Calculated properties

* NbCo [No. 123]: HSE06 computed E_gap 0.00 eV
* Sn2TeSe5S [Cm]: r2SCAN+D3(BJ) computed E_gap 0.55 eV
* Be3CdSe4 [P-43m]: HSE06 computed E_gap 3.62 eV
* β-Ga2O3 [C2/m]: MS-B86bl computed E_gap 2.58 eV; vs measured: band gap 4.8 eV
* magnesium boronitride [No. 123], (001) plane strained biaxially by +3%, remaining dimensions unchanged: rMS-RPBEl computed E_gap 0.25 eV
* Rh4Bi4Se3S [No. 146], under uniaxial strain of +1.6% in the [11-20] direction, other dimensions fixed: HISS+SOC computed E_gap 0.74 eV
* BeMn3Te4 [No. 156], same cell size and shape as BeCd3Te4: r2SCAN computed E_gap 0.99 eV
* CaHg2Zn2S5 [R3m]: HSE06 computed E_gap 1.70 eV
* Ti6BSb2 [No. 189]: OFR2 computed E_gap 0.00 eV
* Zr2TaRu6In3 [Cmmm]: HSE12 computed E_gap 0.00 eV
* half-Heusler NbRuSb, -1.2% equibiaxial strain in (001): HSEsol computed E_gap 0.92 eV
* La3Rh2In3 [P-62m]: rVV10 computed E_gap 0.00 eV
* Ti2Ge5C7 [No. 160], +2.4% equibiaxial strain in (0001): r2SCAN0 computed E_gap 2.45 eV
* PtSnSeS2 [No. 12]: LDA (VWN) (remark: doubtful: the step to a band edge, which was taken from another method's bands, may not hold here) computed E_gap 0.90 eV
* zinc aluminum selenide [No. 121], -1% equibiaxial strain in (110): HSE06 computed E_gap 3.02 eV; vs measured: unstrained ZnAl2Se4 (I-4): band gap 3.52 eV (13 K, optical energy gap)
* osmium diantimonide [No. 58]: r2SCAN computed E_gap 0.49 eV; vs measured: band gap 0.2 eV
* NiAg8 [No. 139]: AM05 computed E_gap 0.00 eV
* AcKSe2 [No. 166]: HSE06 computed E_gap 3.32 eV
* SnSb2Te4 [No. 166], uniaxially strained by -1% along [1-100]: r2SCAN+rVV10 computed E_gap 0.38 eV
* L12 Fe3Ga [No. 221]: vdW-DF-cx computed E_gap 0.00 eV
* MgCaZn3Se5 [No. 44]: PBEsol computed E_gap 1.49 eV
* Nb2Ni3Co [No. 166], 5 GPa: r2SCAN computed E_gap 0.00 eV
* Be4Zn4S7Se [No. 156]: LDA computed E_gap 2.60 eV
* In6PN4Sb [No. 156]: MS1 computed E_gap 0.00 eV
* Ca3SiO5 [P-43m]: evGW0@r2SCAN computed E_gap 5.62 eV
* silver astatide [No. 216]: HISS computed E_gap 1.85 eV
* RbPBr6 [No. 12], -1.5% equibiaxial strain in (001): HSE06 computed E_gap 1.57 eV
* Na2Pd3 [Immm]: HSE06 computed E_gap 0.00 eV
* CaAu2Si2 [I4/mmm]: HSE06 computed E_gap 0.00 eV
* ordered AlP0.5As0.5 [No. 26], uniaxially strained by +0.5% along [100]: DSH computed E_gap 2.55 eV
* YTi2N3 [No. 139]: LDA (VWN) computed E_gap 0.00 eV
* PdNi3Si4 [Amm2], +1% biaxial strain in the (100) plane: HSE12s computed E_gap 0.00 eV